Computed values

Formula  Space group  Theory  Volume [Å³ per atom]  measured
tetragonal La4Sb8Zn3  P-42m  r²SCAN+rVV10  27.3  -
monoclinic Bi2ClI  C2/m  r²SCAN+D3  36.8  -
monoclinic CKN4  C2/m  HSE06+D3  13.6  -
tetragonal rubidium indium diselenide  P41212  r²SCAN+rVV10  33.5  RbInSe2 (C2/c): volume 32.77 Å³/atom (diffraction)
1T-palladium diselenide  -  DFT (PBEsol)  19.2  PdSe2 (Pbca): volume 21.20 Å³/atom (diffraction)
tetragonal CoGaRh2  P4/mmm  DFT (r2SCAN)  13.3  -
cubic Hg3Tl4  I-43d  r²SCAN+rVV10  28.1  -
trigonal CoH6NaZn  P3m1  DFT (r2SCAN)  11.7  -
PtB  P-3m1  DFT (PBEsol)  11.4  PtB (P63/mmc): volume 9.91 Å³/atom (diffraction)
monoclinic thallium antimony sulfide  C2/c  optB86b-vdW  27.3  TlSbS2 (P-1): volume 26.66 Å³/atom (diffraction)
rhombohedral B8MgO6  R-3m  DFT (r2SCAN)  9.1  -
tetragonal B8Ba3S16Yb  P422  DFT (r2SCAN)  20.6  -
Na2SrZnSb2  Pmc21  r²SCAN+rVV10  27.5  -
Ag3GaBr2Cl4  P31m  r²SCAN+D4  30.6  -
tetragonal Cd4MgSe5  I-4  r²SCAN+rVV10  27.9  -
monoclinic Mg2N3Nb  Cc  r²SCAN+rVV10  10.4  -
rhombohedral Ir3Y  R-3m  DFT (r2SCAN)  17.5  -
monoclinic silver bismuth sulfide  C2/c  DFT (r2SCAN)  23.4  AgBiS2 (P-3m1): volume 22.79 Å³/atom (diffraction)
triclinic vanadium dioxyfluoride  P1  DFT (r2SCAN)  12.5  -
Na2PdP2  Cmcm  r²SCAN+rVV10  20.9  -
tetragonal Hf3Hg5Zr  I4mm  r²SCAN+rVV10  20.6  -
K2Na3LiSb2  R3m  DFT (r2SCAN)  27.4  -
monoclinic Cl6I2LiNb  P2/m  r²SCAN+rVV10  28.9  -
tetragonal BeH2Rh2  I4/mmm  DFT (r2SCAN)  8.3  -